DFT results

According to DFT (PBEsol), orthorhombic LiGaS2 has a lattice constant a of 6.503 Å, a lattice constant b of 7.838 Å and a lattice constant c of 6.210 Å. Experimentally, it has a = 6.513, b = 7.863, c = 6.218 Å (orthorhombic Pna21, single crystal, X-ray diffraction, on the paper's own axes).
According to r2SCANh, Tl6SI4 (P4/mnc, #128) has a lattice constant a of 9.328 Å and a lattice constant c of 9.859 Å. Experiment gives Tl6SI4 (P4/mnc) a = 9.176, c = 9.588 Å (293 K, diffraction).
According to PBE+D3, cubic ZrO2 has a lattice constant a of 5.088 Å. When it is measured, a = 5.12 Å (cubic fluorite).
According to LAK, alpha-Zn3P2 (P42/nmc, #137) has a lattice constant a of 8.128 Å and a lattice constant c of 11.481 Å. In experiments on Zn3P2 (P42/nmc), a = 8.11, c = 11.47 Å (Zn3P2 type).
At the r2SCAN meta-GGA level, CsPbI2Br (Pnma, #62) shows a lattice constant a of 9.030 Å, a lattice constant b of 11.715 Å and a lattice constant c of 8.700 Å.
According to PBE+D3, AlB2-type LuB2 has a lattice constant a of 3.206 Å and a lattice constant c of 3.663 Å. As measured, it has a = 3.246, c = 3.704 Å (hexagonal).
At the vdW-DF2 level, layered perovskite La2Ti2O7 (P21, #4) shows a lattice constant a of 7.893 Å, a lattice constant b of 5.740 Å, a lattice constant c of 13.460 Å and a cell angle β of 98.48 degrees. As measured, it has a = 7.809, b = 5.546, c = 13.014 Å (powder diffraction, on the paper's own axes).
According to r2SCAN meta-GGA, Magnéli phase V5O9 (P-1, #2) has a lattice constant a of 5.484 Å, a lattice constant b of 6.984 Å, a lattice constant c of 8.365 Å, a cell angle α of 69.44 degrees, a cell angle β of 74.99 degrees and a cell angle γ of 70.58 degrees. Experiment gives it a = 5.467, b = 7.007 Å (X-ray diffraction, on the paper's own axes).